First-principles data

r²SCAN+D3(BJ) gives ZnBi2O6 (space group P-31m) a formation energy of -1.0 eV/atom.

HSEsol gives MnFeCoNi (space group I-4m2) a calculated band gap of 0.0 eV.

PBEsol+DMFT predicts that FeCo5Pt6 (space group P4/mmm) has a largest lasting moment of a d shell in the paramagnet of 2.546 μB and a largest instantaneous moment of a d shell of 2.802 μB.

Measurements on YTaO4 (P2/c) find an optical gap of 5.1 eV (at an unstated temperature, from absorption and luminescence, on a powder). PBEsol gives a N dopant on an O site (3-fold site) in M'-type YTaO4 (6.25% N doping) a calculated widest gap near the Fermi level of 2.810 eV and a calculated gap between filled and empty levels of 0.426 eV.

r2SCAN gives a neutral Te vacancy in PdTe (space group R3m) (30-atom simulation cell) a density of states within about 0.4 eV of the Fermi level of 0.447 states/eV per atom.

PBE0-1/3 gives an As dopant on a Cu site (site 2 of 2) in BaCu3O4 (space group Cmmm) (1 out of 12) (remark: doubtful: the moment doesn't fit the electron count, so bands are partly filled on this k-mesh) a calculated widest gap near the Fermi level of 2.793 eV, a calculated gap between filled and empty levels of 0.000 eV, a net spin moment of the cell of 3.5 μB and a largest spin moment on one atom of 0.703 μB.

WC predicts that Pt3Cu2In (space group C2/m) has a density of states within about 0.4 eV of the Fermi level of 0.403 states/eV per atom.

MS1 gives an isolated sheet of PbCN2 (space group Pnma) (2 monolayers) an electron affinity of 2.4 eV.

r²SCAN+SOC predicts that the (010) surface of Sr2YSbO6 (space group P21/c) (8.8 Å film) (remark: doubtful: it includes the strain energy of another functional's geometry) has a surface energy of 1.4 J/m2.

r2SCAN predicts that a neutral V-on-Au antisite in VPd2Au2 (space group I4/mmm) (25-atom cell) has a mean outward shift of the defect site's first shell of neighbours of -0.043 Å and a largest shift of a host atom of 0.054 Å.

HSE06 gives the (100) surface of BaAlSiF (space group P4/nmm) (12.6 Å film) a calculated band gap of 0.3 eV.

r2SCAN predicts that a La dopant on a Gd site in C15 GdNi2 (1 out of 8) has a density of states within about 0.4 eV of the Fermi level of 0.583 states/eV per atom, a spin polarisation near the Fermi level of 14.99 %, a net spin moment of the cell of 49.91 μB and a largest spin moment on one atom of 6.886 μB.